Computed values

According to PBE, the point defect La_Fe in rhombohedral BFO (site fraction 1/6) has an a-axis length of 5.732 angstrom, a c-axis length of 14.48 angstrom, a mean dopant-site bond length (CN = 6) of 2.384 angstrom and a relative variation of the volume per atom of 7.528 %.
At the PBE level, a (0001) film of Mg3Au (about 8 Å thick, with Sc for the outermost Mg) shows a computed energy band gap of 0.00 eV.
At the r2SCAN level, Ge4ZrNbTi2O16 (No. 23) (remark: doubtful: it includes the strain energy of another functional's geometry) shows an energy of mixing ΔE_mix (reference states: Ge2ZrTiO8 and Ge2NbTiO8, both in space group C222) of 0.234 meV/atom.
According to RPBE, a (0001) film of InAl3 (about 8 Å thick) has a work function φ of 3.90 eV.
According to r²SCAN+D4, the (10-10) surface plane of wurtzite silicon carbide (slab thickness 10.7 Å, H-passivated) has a conduction band minimum below the vacuum level of 1.99 eV.
At the PBEsol level, InAl3Sc2N6 (No. 12) shows a volume of 10.2 Å³ per atom.
At the PET-MAD-S 1.6+D3(BJ) (machine-learned potential) level, B4N3P (R-3m) shows a C11 of 441.6 GPa, a C12 of 48.59 GPa, a C13 of 7.41 GPa, a C33 of 15.88 GPa and a C44 of 0.04 GPa.
At the PBE level, the (010) surface plane of ordered CGe0.5Si2.5 (No. 8) (t_film = 14.2 Å) shows a density of states within about 0.2 eV of the Fermi energy of 0.206 states/eV per atom.
At the PBEsol level, the (111) surface plane of face-centered cubic gold (t_film = 21.2 Å) shows an average distance from each atom to its closest neighbor of 2.883 angstrom, a height difference between the highest and lowest nuclei in the film of 18.89 angstrom and a shortest nearest-neighbor distance of 2.879 angstrom.
At the rev-vdW-DF2 level, a sheet of BP (P63/mmc) (3 layers) shows an average distance from each atom to its closest neighbor of 1.855 angstrom, a geometric thickness (center to center of the outermost atoms) of 7.166 angstrom and an average spacing between adjacent layers of 3.583 angstrom.
According to PBE, NbSiC2 (R3m) has a density of states within about 0.4 eV of the Fermi energy of 0.411 states/eV per atom.
At the PBE level, a (100) film of TiSi (about 7 Å thick, with Ta for the outermost Ti) shows a density of states within about 0.2 eV of the Fermi energy of 0.685 states/eV per atom.
At the LDA level, PdPt3Se4S4 (P-1) shows an E_form of -0.26 eV atom⁻¹.
According to PET-OMAD-S+D3(BJ) (machine-learned potential), a free-standing 2D crystal of gamma-zinc dichloride (3 ML) has a cleaving energy of 0.27 J m⁻².
At the PET-MAD-S 1.6 (machine-learned potential) level, Ba2Ag2PBi (No. 187) shows an E_form of -0.81 eV atom⁻¹.
According to PBEsol, a neutral Mg vacancy (6-fold site) in Mg3Sb2 (C2/m) (under -2% of biaxial strain in the (10-10) plane, 30-atom cell) (remark: doubtful) has a net magnetic moment of the simulation cell (spin only) of 0.317 μ_B and a largest single-site spin moment (m_max) of 0.025 μ_B.
According to LDA, a (0001) film of Tc (about 9 Å thick, with Re for the outermost Tc) has a computed energy band gap of 0.00 eV.
According to HSE06@PBE, the (010) surface plane of AlGaInP3 (No. 8) (t_film = 8.0 Å) has a conduction band minimum below the vacuum level of 3.76 eV.
At the PBE level, the (010) surface of Ga3AlP2As2 (Cm) (9.8 Å film) shows a computed min. direct gap of 1.272 eV.
At the MACE-MPA-0 (machine-learned potential) level, Pb3GeSi8 (Cm) shows a volume of 25.0 Å³ per atom.
According to HSE06@PBE, ordered GaTe0.5Se0.5 (No. 160) has a computed energy band gap of 0.68 eV. When GaTe0.5Se0.5 (alloy, monoclinic, C2/m) is measured, the band gap is 1.8 eV (nanostructure, photoluminescence).
According to PBEsol, a (11-20) film of Ga2NAs (about 7 Å thick (on the ordered crystal's own axes), with Sb for the outermost As) has a computed energy band gap of 0.54 eV.
According to LDA, a free-standing 2D crystal of AlTlBr4 (No. 12) (1 layer thick) (remark: doubtful: it includes the strain energy of another functional's geometry) has an E_form of -1.18 eV atom⁻¹.
According to PBEsol, the (110) surface plane of Al2CuNi (No. 123) (t_film = 10.2 Å) has a work function φ of 4.74 eV.
According to r²SCAN+rVV10, the point defect N_Se in YSeH (No. 187) (site fraction 1/8) (remark: doubtful: the moment doesn't fit the electron count, so bands are partly filled on this k-mesh) has a net magnetic moment of the simulation cell (spin only) of 0.778 μ_B and a largest single-site spin moment (m_max) of 0.470 μ_B.
At the r2SCAN level, the point defect N_i^× in C15 V2Ta (No. 227) (24-atom host supercell) shows a greatest distance moved by any host atom of 0.488 angstrom.
At the r²SCAN+rVV10 level, a free-standing 2D crystal of Janus SnSSe (No. 156) (4 ML) (remark: doubtful) shows an ionisation energy of 6.71 eV.
According to r2SCAN, the point defect In_Si in silicon-II (site fraction 1/48) has an a-axis length of 4.800 angstrom, a c-axis length of 2.700 angstrom, a mean dopant-site bond length (CN = 6) of 2.809 angstrom and a relative variation of the volume per atom of 1.821 %.
According to r2SCAN, Ti substituting for Ta in TaNbC2 (P4/mmm) (25% Ti) has an a-axis length of 3.153 angstrom, a c-axis length of 4.461 angstrom, a mean dopant-site bond length (CN = 6) of 2.220 angstrom and a relative variation of the volume per atom of -0.967 %.
According to PBE, the (11-20) surface of Ti2C (R-3m) (7.7 Å film) has a computed energy band gap of 0.00 eV.
At the rSCAN level, the point defect Ga_Mg in fcc magnesium metal (site fraction 1/27) shows a substitution energy E_sub of -0.28 eV.
At the LDA level, Ta2CN (No. 123) shows a density of states within about 0.4 eV of the Fermi energy of 0.370 states/eV per atom.